We ran r²SCANh on B19 TiPt and found that its m_spin(Ti) is 0.41 Bohr magnetons.
We ran revPBE+D3 on CeCo3B2 (#191) and found that its unit-cell edge length a is 4.976 angstrom and its lattice parameter c is 2.975 angstrom. Experiment gives it a = 5.057 Å (298 K).
We ran optB88-vdW on spinel ZnCr2Se4 and found that its volume per atom is 21.2 A^3/atom.
When TmZn (Pm-3m) is calculated with vdW-DF2, the bulk modulus B is 58 GPa. As measured, it has a bulk modulus of 70.7 GPa (300 K).
When CaFeSi2O6 hedenbergite is calculated with r²SCAN+rVV10, the bulk modulus B is 125 GPa. Experimentally, it has a bulk modulus of 120 GPa (hedenbergite, single crystal, 298 K, adiabatic).
We ran PBE on double perovskite lanthanum magnesium titanate and found that its enthalpy of formation is -3.25 eV per atom.
We ran vdW-DF2 on LiF (Fm-3m) and found that its elastic constant C33 is 111 GPa, its elastic constant C44 is 62.6 GPa and its elastic constant C66 is 62.6 GPa. Experimentally, it has a C44 of 62.8 GPa (single crystal, 300 K, adiabatic).
We ran BLYP on GdAl2 (Fd-3m) and found that its bulk modulus B is 66 GPa. When it is measured, the bulk modulus is 75.3 GPa.
When chalcopyrite copper indium sulfide is calculated with r²SCAN+rVV10, the longitudinal wave velocity v_l is 4.84 km/s, the transverse speed of sound is 2.35 km/s and the θ_D is 281 K. Measurements on CuInS2 (I-42d) find a Debye temperature of 273 K (chalcopyrite, low-temperature limit, T to 0 K).
We ran r²SCAN+rVV10 on L21 Pd2ZrSn and found that its enthalpy of formation is -0.78 eV per atom.
When Bi2I4O13 (P212121) is calculated with LAK, the volume per atom is 16.4 A^3/atom. Measurements on Bi2I4O13 (P212121) find a volume of 15.62 Å³/atom (163 K, diffraction).
We ran LDA on Bi2CdS4 (#12) and found that its unit-cell edge length a is 12.829 angstrom, its cell length b is 3.926 angstrom, its lattice parameter c is 14.351 angstrom and its β angle is 116.52 degrees. When it is measured, a = 13.12, b = 3.986, c = 14.623 Å (single crystal, 296.2 K, single-crystal X-ray diffraction, on the paper's own axes).
We ran revPBE on Pb4Ga4GeS12 (#114) and found that its unit-cell edge length a is 13.162 angstrom and its lattice parameter c is 6.494 angstrom. Experiment gives Pb4Ga4GeS12 (P-421c) a = 12.673, c = 6.128 Å (293 K, diffraction).
We ran HSE06 on Mg2Si (Fm-3m) and found that its unit-cell edge length a is 6.333 angstrom. When it is measured, a = 6.338 Å (300 K).
We ran rVV10 on Heusler Mn2VGa and found that its total magnetic moment per atom is 0.49 μB per atom. In experiments on it, the saturation moment per atom is 0.415 μB (L2_1).
When cubic spinel cadmium indate is calculated with rVV10, the enthalpy of formation is -1.59 eV per atom.
When NaBa2Cu3S5 (#12) is calculated with LAK, the volume per atom is 22.1 A^3/atom. As measured, it has a volume of 21.12 Å³/atom (150 K, diffraction).
We ran vdW-DF2 on LaFe4Sb12 (#204) and found that its unit-cell edge length a is 9.547 angstrom. Experimentally, LaFe4Sb12 (Im-3) has a = 9.14 Å (powder, X-ray diffraction).
We ran rVV10 on ZrSnS3 (#62) and found that its enthalpy of formation is -1.20 eV per atom.
When β-Ti3Au (#223) is calculated with LAK, the m_spin(Ti) is 0.00 Bohr magnetons.
We ran B3LYP on 1T-hafnium ditelluride (remark: it relaxed far from the starting structure) and found that its enthalpy of formation is -1.03 eV per atom.
When La4Cu6MnS10 (P-1) is calculated with rev-vdW-DF2, the enthalpy of formation is -1.28 eV per atom.
When MgNi3C (Pm-3m) is calculated with optB88-vdW, the longitudinal wave velocity v_l is 6.19 km/s, the transverse speed of sound is 2.83 km/s and the θ_D is 412 K. In the lab, it shows a Debye temperature of 284 K (calorimetric, T³ term of the low-temperature heat capacity).
We ran AM05 on half-Heusler MnPtSn and found that its m_spin(Mn) is 3.58 Bohr magnetons. In the lab, it shows an ordered moment of 3.52 μB (cubic half-Heusler, for Mn, 2 K, powder neutron diffraction).
When B2 IrAl is calculated with HSE06, the volume per atom is 13.3 A^3/atom.
We ran HSE06 on Sr2AlNbO6 (strontium aluminum niobate) (#225) and found that its volume per atom is 11.7 A^3/atom.
We ran HSE06+D3 on spinel zinc chromite (remark: of the electrons alone, at long wavelengths) and found that its refractive index n is 2.09 and its birefringence is 0.000.
When skutterudite rhodium triantimonide is calculated with r²SCAN+D3, the unit-cell edge length a is 9.262 angstrom. Measurements on RhSb3 (Im-3) find a = 9.232 Å (CoAs3 type).
When hexagonal close-packed zirconium is calculated with r²SCAN+D4, the polycrystalline shear modulus G is 41.2 GPa, the polycrystalline Young's modulus E is 108 GPa, the isotropic Poisson ratio ν is 0.312, the elastic constant C11 is 155 GPa, the elastic constant C12 is 63.7 GPa and the elastic constant C13 is 64.0 GPa. Experimentally, Zr (P63/mmc) has a shear modulus of 32.8 GPa, a Young's modulus of 96 GPa (hcp), a Poisson's ratio of 0.35 (298 K, grade 702, commercial purity), a C11 of 143.5 GPa (alpha, hcp, single crystal, 292.85 K, adiabatic), a C12 of 72.8 GPa (hcp, single crystal, 298 K) and a C13 of 65.4 GPa (α, single crystal).
We ran HSE06 on bismuthinite (bismuth sulfide) (r2SCAN+rVV10 optimized structure) and found that its calculated E_g^dir is 2.01 eV. In experiments on Bi2S3 (Pnma), the smallest direct gap is 1.7 eV (electrodeposited film).
When C15 LaRu2 (Fd-3m) is calculated with r²SCAN0, the volume per atom is 19.3 A^3/atom. Measurements on LaRu2 (Fd-3m) find a volume of 19.10 Å³/atom (diffraction).
We ran RPBE on Pb2Nb2O3(SeO3)4 (C2/c) and found that its volume per atom is 17.8 A^3/atom. In the lab, it shows a volume of 15.45 Å³/atom (293 K, diffraction).